{"formula": "triclinic ordered Ga2Se0.5S2.5", "sg": "P1, triclinic", "xc": "HSE", "computed bandgap [eV]": 2.69}
{"formula": "triclinic CsH2P3O9", "sg": "P1, triclinic", "xc": "r²SCAN", "formation energy [eV per atom]": -2.06}
{"formula": "Li2NpTe2", "sg": "I4/mmm", "xc": "GGA-PBE", "volumetric mass density [g/cm³]": 7.11, "energy above the convex hull of competing phases [meV per atom]": 139, "cohesive energy of the solid [eV per atom]": 3.39, "Fermi-level density of states [per eV per atom]": 0.54}
{"formula": "orthorhombic Ni4Nb2O9", "sg": "Pbcn, orthorhombic", "xc": "derived from a Pourbaix diagram (r²SCAN+U, with tabulated energies of ions and oxides)", "maximum Pourbaix decomposition energy per Ni atom at pH 14 from 0.6 to 1.5 V [eV]": 0.50}
{"formula": "cubic Rh3Sn", "sg": "Pm-3m, cubic", "xc": "GGA-PBE", "volumetric mass density [g/cm³]": 11.45, "energy above the convex hull of competing phases [meV per atom]": 36, "cohesive energy of the solid [eV per atom]": 5.31, "Fermi-level density of states [per eV per atom]": 1.11}
{"formula": "tetragonal Hg2SnS4", "sg": "I-4, tetragonal", "xc": "r²SCAN", "cell volume per atom [Å³/atom]": 25.9}
{"formula": "hexagonal Ba2CrRuO6", "sg": "P6_3mc, hexagonal", "xc": "r²SCAN", "cell volume per atom [Å³/atom]": 13.2}
{"formula": "YMnAl", "sg": "P4122", "xc": "r²SCAN", "formation energy [eV per atom]": -0.38}
{"formula": "monoclinic Ba2(OH)4·3H2O", "sg": "Pm, monoclinic", "xc": "HSE", "computed bandgap [eV]": 6.18}
{"formula": "monoclinic ordered In0.2Ga0.4Al0.4As", "sg": "C2, monoclinic", "xc": "r²SCAN+rVV10", "magnetization M [μ_B/atom]": 0.00}
{"formula": "cubic PbPtCl6", "sg": "F-43m, cubic", "xc": "r²SCAN", "magnetization M [μ_B/atom]": 0.00}
{"formula": "monoclinic PbSn2IF5", "sg": "Cm, monoclinic", "xc": "optB86b-vdW", "computed monolayer Eg,dir − Eg [eV]": 0.34, "single-layer E_vac − E_VBM (E_vac − EF for a metal) [eV]": 6.08, "vacuum potential step across an isolated monolayer [eV]": 1.38, "computed bandgap difference ΔEg (isolated layer minus bulk crystal) [eV]": 0.18, "total magnetic moment per area of an isolated single layer [μB per nm²]": 0}